DFT results

At the r2SCAN level, Ca6Al7O16 [I-43d] shows a shear modulus of 54 GPa and an elastic modulus (E) of 138 GPa.
At the r2SCAN level, a neutral O vacancy (V_{O}) in 6H-Ba₄Ta₂O₉ [P6₃/m] shows a total magnetic moment difference (cell with one vacancy minus perfect cell) of 0.00 μ_B.
At the HSE06 level, monoclinic SrSiN₂ [P2₁/c] shows a computed Eg of 4.22 eV. When it is measured, the band gap is 4.2 eV (powder, diffuse reflectance).
According to r2SCAN, Sc3Cu4Ga4 [Immm] has a ΔEf of -0.46 eV atom⁻¹.